Simulation summary

DFT (LDA) predicts that MnP-type NiSi (-1% biaxial strain in the (001) plane) has an electronic DOS in a window of about ±0.2 eV centered on the Fermi energy of 0.265 states/eV per atom and an average in-plane stress (tensile positive) of -3.581 GPa.
RPBE predicts that V$_{3}$Co (Pm-3n, #223) (on the lattice of V3Rh) (remark: doubtful) has an electronic DOS in a window of about ±0.2 eV centered on the Fermi energy of 0.847 states/eV per atom.
DFT-PBEsol gives Ce$_{2}$RuAlO$_{6}$ (P4/mmm, #123) (at 2.5 GPa) an electronic DOS in a window of about ±0.2 eV centered on the Fermi energy of 1.320 states/eV per atom, a degree of spin polarisation around E$_{F}$ of 81.87 % and a maximum local spin moment of 0.795 μB.
DFT-PBEsol predicts that ordered SnSi$_{1.5}$Ge$_{1.5}$C (R3m, #160) (+2.4% biaxial strain in the (0001) plane) has an electronic DOS in a window of about ±0.2 eV centered on the Fermi energy of 0.126 states/eV per atom, a strain energy of 11.00 meV/atom and an average in-plane stress (tensile positive) of 3.842 GPa.
rVV10 gives WP (P-6m2, #187) (+1% uniaxial strain along [11-20]) an electronic DOS in a window of about ±0.2 eV centered on the Fermi energy of 0.427 states/eV per atom, a ⟨v$_{F}$⟩ of 6.211 10⁵ m/s, a strain energy of 1.212 meV/atom and an axial stress under uniaxial loading (tensile positive) of 2.615 GPa.
DFT-PBEsol gives Nd2O2Se (P-3m1) (+2% biaxial strain in the (0001) plane) an electronic DOS in a window of about ±0.2 eV centered on the Fermi energy of 5.091 states/eV per atom, a degree of spin polarisation around E$_{F}$ of 100 % and a maximum local spin moment of 3.024 μB.
DFT-PBE predicts that InAuSb$_{2}$ (R3m, #160) has an electronic DOS in a window of about ±0.2 eV centered on the Fermi energy of 0.661 states/eV per atom and a ⟨v$_{F}$⟩ of 5.707 10⁵ m/s.
DFT-PBEsol predicts that NiFe (R-3m, #166) (+0.5% biaxial strain in the (0001) plane) has an electronic DOS in a window of about ±0.2 eV centered on the Fermi energy of 0.906 states/eV per atom, a ⟨v$_{F}$⟩ of 3.427 10⁵ m/s, a degree of spin polarisation around E$_{F}$ of -49.86 %, a maximum local spin moment of 2.405 μB and an average in-plane stress (tensile positive) of 2.100 GPa. Experimentally, unstrained Fe0.5Ni0.5 (alloy, Fm-3m) has an ordered moment of 2.54 μB (single crystal, for Fe, 300 K, disordered, neutron scattering).
DFT-PBE gives Au$_{3}$Cu$_{2}$Ag$_{3}$ (P-4m2, #115) (-3% biaxial strain in the (001) plane) (remark: doubtful: the k-mesh, or the interpolation on it, may be too coarse) an electronic DOS in a window of about ±0.2 eV centered on the Fermi energy of 0.327 states/eV per atom.
DFT-PBE gives CoAg (P-6m2, #187) (on the lattice of CoCu) an electronic DOS in a window of about ±0.2 eV centered on the Fermi energy of 1.056 states/eV per atom, a ⟨v$_{F}$⟩ of 3.025 10⁵ m/s, a degree of spin polarisation around E$_{F}$ of -72.69 % and a maximum local spin moment of 1.542 μB.
DFT-PBEsol predicts that PtNiGeSi (Pm, #6) (+3% biaxial strain in the (001) plane, other dimensions held) has an electronic DOS in a window of about ±0.2 eV centered on the Fermi energy of 0.362 states/eV per atom.
DFT-PBE predicts that TiMo (Cmmm, #65) (+2% uniaxial strain along [001]) has an electronic DOS in a window of about ±0.2 eV centered on the Fermi energy of 1.342 states/eV per atom, a ⟨v$_{F}$⟩ of 4.090 10⁵ m/s, a strain energy of 3.386 meV/atom and an axial stress under uniaxial loading (tensile positive) of 2.478 GPa.
DFT-PBE gives Mg6LuSc (P-6m2) an electronic DOS in a window of about ±0.2 eV centered on the Fermi energy of 0.866 states/eV per atom.
DFT-PBEsol predicts that a two-dimensional (2D) nanosheet of PdTaNbS$_{6}$ (+6% uniaxial strain along a shortest lattice vector, other dimensions held) has an electronic DOS in a window of about ±0.2 eV centered on the Fermi energy of 0.117 states/eV per atom, a strain energy of 36.91 meV/atom and a uniaxial stress as force per unit width (positive for tension) of 5.836 N/m.
DFT-PBE gives PdNiGeSi (P4mm) an electronic DOS in a window of about ±0.2 eV centered on the Fermi energy of 0.298 states/eV per atom.
DFT-PBE gives La2Mn2O3Se2 (I4/mmm) (spins ferromagnetic) an electronic DOS in a window of about ±0.2 eV centered on the Fermi energy of 0.239 states/eV per atom, a degree of spin polarisation around E$_{F}$ of 37.63 % and a maximum local spin moment of 3.797 μB. As measured, La2Mn2O3Se2 (I4/mmm) has an ordered moment of 4.147 μB (for Mn, 6 K, neutron powder diffraction).
DFT-r2SCAN predicts that ScAuGe (P6$_{3}$mc, #186) (remark: doubtful: the average over energy may be far from the value at the Fermi level itself, and can even change the other way) has an electronic DOS in a window of about ±0.2 eV centered on the Fermi energy of 0.308 states/eV per atom.
DFT-PBEsol predicts that WReS$_{4}$ (P-6m2, #187) has an electronic DOS in a window of about ±0.2 eV centered on the Fermi energy of 0.620 states/eV per atom and a maximum local spin moment of 0.000 μB.
DFT-PBEsol predicts that Ir$_{2}$Pd (I4/mmm, #139) (+1.6% biaxial strain in the (001) plane, other dimensions held) has an electronic DOS in a window of about ±0.2 eV centered on the Fermi energy of 1.299 states/eV per atom, a ⟨v$_{F}$⟩ of 4.022 10⁵ m/s, a strain energy of 15.16 meV/atom and an average in-plane stress (tensile positive) of 10.22 GPa.
DFT-PBEsol predicts that VW$_{3}$MoC$_{4}$N (Cm, #8) (+2.25% uniaxial strain along [100], other dimensions held) has an electronic DOS in a window of about ±0.2 eV centered on the Fermi energy of 0.163 states/eV per atom, a strain energy of 13.07 meV/atom and an axial stress under uniaxial loading (tensile positive) of 18.50 GPa.
DFT-PBEsol gives AuBiSe$_{2}$ (P3m1, #156) an electronic DOS in a window of about ±0.2 eV centered on the Fermi energy of 0.259 states/eV per atom and a ⟨v$_{F}$⟩ of 4.502 10⁵ m/s.
PW91 gives NbMoCo$_{4}$ (F-43m, #216) an electronic DOS in a window of about ±0.2 eV centered on the Fermi energy of 1.801 states/eV per atom.
DFT-PBE predicts that NbWMo$_{2}$ (Cmm2, #35) (-1.5% uniaxial strain along [100]) has an electronic DOS in a window of about ±0.2 eV centered on the Fermi energy of 0.479 states/eV per atom, a ⟨v$_{F}$⟩ of 6.995 10⁵ m/s, a strain energy of 4.493 meV/atom and an axial stress under uniaxial loading (tensile positive) of -5.813 GPa.
DFT-PBE gives Ba2TiVS6 (P-3m1) (+1.5% uniaxial strain along [11-20]) (remark: doubtful) an electronic DOS in a window of about ±0.2 eV centered on the Fermi energy of 0.310 states/eV per atom.